{"compound": "MgZn2O3", "space_group": "P3m1", "system": "neutral O vacancy (site 4 of 6), 36-atom cell", "method": "HSE06@PBE", "computed widest gap near the Fermi level [eV]": 2.651, "computed gap between filled and empty levels [eV]": 2.651, "expt.": "MgZn2O3 (alloy, P63mc): band gap = 3.99 eV (film, optical transmission)"}
{"compound": "K2NbBiO6", "space_group": "Fm-3m", "method": "HSE06@PBE", "remark": "doubtful", "computed widest gap near the Fermi level [eV]": 1.779}
{"compound": "Ga3Al9O16N2", "space_group": "P1", "system": "close pair", "method": "r2SCANh+D4", "computed widest gap near the Fermi level [eV]": 2.462, "computed gap between filled and empty levels [eV]": 1.812, "net spin moment of the cell [μB]": 2, "largest spin moment on one atom [μB]": 0.678}
{"compound": "bismuth antimonate", "space_group": "Cmmm", "method": "DFT-HSE06", "computed widest gap near the Fermi level [eV]": 2.016, "computed gap between filled and empty levels [eV]": 2.016}
{"compound": "ScInCS", "space_group": "P3m1", "system": "neutral missing In atom, calculated in a cell of 36 atoms", "method": "AM05", "computed widest gap near the Fermi level [eV]": 0.629, "computed gap between filled and empty levels [eV]": 0.000}
{"compound": "ordered Ga0.5Al0.5As", "space_group": "P3m1", "system": "neutral missing As atom (site 5 of 6), calculated in a cell of 36 atoms", "method": "HSEsol", "remark": "doubtful", "computed widest gap near the Fermi level [eV]": 0.638, "net spin moment of the cell [μB]": 1, "largest spin moment on one atom [μB]": 0.124}
{"compound": "SnSi6Ge7", "space_group": "C2", "system": "B on the Si site (site 3 of 3), B doping level: 8.33%", "method": "DFT (LDA)", "computed widest gap near the Fermi level [eV]": 0.383, "computed gap between filled and empty levels [eV]": 0.000}
{"compound": "GaTeCl", "system": "freestanding sheet", "method": "HSE06@PBE", "computed widest gap near the Fermi level [eV]": 3.144, "computed gap between filled and empty levels [eV]": 3.144}
{"compound": "Be2Zn3Se2Te3", "space_group": "Cm", "system": "Bi on the Te site (site 2 of 3), 1 in every 9 substituted", "method": "DFT-r2SCAN", "remark": "doubtful: the moment doesn't fit the electron count, so bands are partly filled on this k-mesh", "computed widest gap near the Fermi level [eV]": 0.618, "computed gap between filled and empty levels [eV]": 0.000}
{"compound": "HfSiC2", "space_group": "R3m", "system": "(0001) biaxial strain ε∥ = +2.25%, ordered-cell indexing", "method": "DFT-PBE", "computed widest gap near the Fermi level [eV]": 1.393, "computed gap between filled and empty levels [eV]": 1.393}
{"compound": "Al7InP6As2", "space_group": "C2", "method": "DFT-HSE06", "computed widest gap near the Fermi level [eV]": 2.255, "computed gap between filled and empty levels [eV]": 2.255}
{"compound": "Ga4As3P", "space_group": "P-43m", "system": "neutral As-on-P antisite, 32-atom cell", "method": "HSEsol", "computed widest gap near the Fermi level [eV]": 1.241, "computed gap between filled and empty levels [eV]": 1.241, "expt.": "Ga4As3P (alloy, F-43m): band gap = 1.72 eV (film, photoluminescence)"}
{"compound": "NaCrSe2", "space_group": "R-3m", "method": "DFT (LDA)", "computed widest gap near the Fermi level [eV]": 0.584, "computed gap between filled and empty levels [eV]": 0.584}
{"compound": "MoSSe", "system": "neutral Se-on-S antisite in a sheet, calculated in a cell of 36 atoms", "method": "DFT-HSE06", "computed widest gap near the Fermi level [eV]": 2.119, "computed gap between filled and empty levels [eV]": 2.119}
{"compound": "sodium peroxide", "space_group": "P-62m", "system": "neutral missing O atom (site 1 of 2), calculated in a cell of 36 atoms", "method": "HSE06@PBE", "computed widest gap near the Fermi level [eV]": 3.972, "computed gap between filled and empty levels [eV]": 3.972}
{"compound": "W4S7Se", "space_group": "Pm", "method": "DFT (LDA)", "computed widest gap near the Fermi level [eV]": 0.774, "computed gap between filled and empty levels [eV]": 0.774}
{"compound": "Hg3Zn2SeTe4", "space_group": "Cm", "system": "neutral Zn vacancy (next to 3 Se and 1 Te), 30-atom cell", "method": "DFT-PBE", "computed widest gap near the Fermi level [eV]": 0.303, "computed gap between filled and empty levels [eV]": 0.000}
{"compound": "Hf3SSe5", "space_group": "P3m1", "system": "neutral S-on-Se antisite (site 3 of 5), calculated in a cell of 36 atoms", "method": "DFT-HSE06", "computed widest gap near the Fermi level [eV]": 1.147, "computed gap between filled and empty levels [eV]": 1.147}
{"compound": "8H-silicon carbide", "space_group": "P6_3mc", "system": "Ga on the Si site (site 3 of 4), Ga doping level: 12.5%", "method": "WC", "computed widest gap near the Fermi level [eV]": 0.373, "computed gap between filled and empty levels [eV]": 0.000, "expt.": "undoped SiC (8H, P63mc): band gap = 2.86 eV (indirect, exciton gap)"}
{"compound": "AgTePS", "space_group": "Cc", "method": "r2SCAN+D3(BJ)", "computed widest gap near the Fermi level [eV]": 0.519, "computed gap between filled and empty levels [eV]": 0.519}
{"compound": "ferroelectric lithium tantalate", "space_group": "R3c", "method": "MS2", "computed widest gap near the Fermi level [eV]": 3.940, "computed gap between filled and empty levels [eV]": 3.940, "expt.": "band gap = 4.8 eV (powder, UV-vis diffuse reflectance)"}
{"compound": "SnGe3Si2N8", "space_group": "Pm", "method": "DFT-r2SCAN", "computed widest gap near the Fermi level [eV]": 2.737, "computed gap between filled and empty levels [eV]": 2.737}
{"compound": "SiO2", "space_group": "P1", "system": "neutral F interstitial, 24-atom cell", "method": "DFT-PBEsol", "computed widest gap near the Fermi level [eV]": 4.914, "computed gap between filled and empty levels [eV]": 0.550, "expt.": "undoped SiO2 (quartz, P3121): band gap = 9.0 eV (approximate)"}
{"compound": "AlAs", "space_group": "Cmc21", "system": "neutral As vacancy, under -1% of biaxial strain in the (10-10) plane, 32-atom cell", "method": "mBJ", "computed widest gap near the Fermi level [eV]": 0.594, "computed gap between filled and empty levels [eV]": 0.501, "expt.": "undoped AlAs (F-43m): band gap = 2.16 eV"}
{"compound": "AlN", "space_group": "F-43m", "system": "neutral H interstitial, 32-atom cell", "method": "DFT-HSE06", "computed widest gap near the Fermi level [eV]": 4.291, "computed gap between filled and empty levels [eV]": 0.000, "expt.": "undoped AlN (zincblende, F-43m): band gap = 5.34 eV"}
{"compound": "NaCaHSiO4", "space_group": "P2_1", "system": "Li on the Na site, 1 in every 4 substituted", "method": "HSE06@PBE", "computed widest gap near the Fermi level [eV]": 6.444, "computed gap between filled and empty levels [eV]": 6.444}
{"compound": "GeSi2", "space_group": "Cm", "system": "neutral Li in an interstitial position, calculated in a cell of 36 atoms", "method": "GFN1-xTB (tight binding)", "remark": "doubtful", "computed widest gap near the Fermi level [eV]": 0.236, "computed gap between filled and empty levels [eV]": 0.000}
{"compound": "ScZnInO4", "space_group": "R3m", "system": "neutral missing Sc atom, calculated in a cell of 28 atoms", "method": "DFT-PBEsol", "computed widest gap near the Fermi level [eV]": 1.632, "computed gap between filled and empty levels [eV]": 0.000}
{"compound": "Y2Bi2Se3Te3", "space_group": "P1", "system": "Cl substituting for Se (site 1 of 3), 1 in 9", "method": "DFT-HSE06", "computed widest gap near the Fermi level [eV]": 0.639, "computed gap between filled and empty levels [eV]": 0.000}
{"compound": "lithium nitride hydride", "space_group": "I4_1/a", "method": "DFT-r2SCAN", "computed widest gap near the Fermi level [eV]": 2.479, "computed gap between filled and empty levels [eV]": 2.479}
{"compound": "Cu3TeS3Cl", "space_group": "R3m", "system": "neutral missing Cu atom, calculated in a cell of 32 atoms", "method": "optB88-vdW", "computed widest gap near the Fermi level [eV]": 0.969, "computed gap between filled and empty levels [eV]": 0.000}
{"compound": "ScIn2AlO6", "space_group": "R3", "method": "revPBE", "computed widest gap near the Fermi level [eV]": 3.007, "computed gap between filled and empty levels [eV]": 3.007}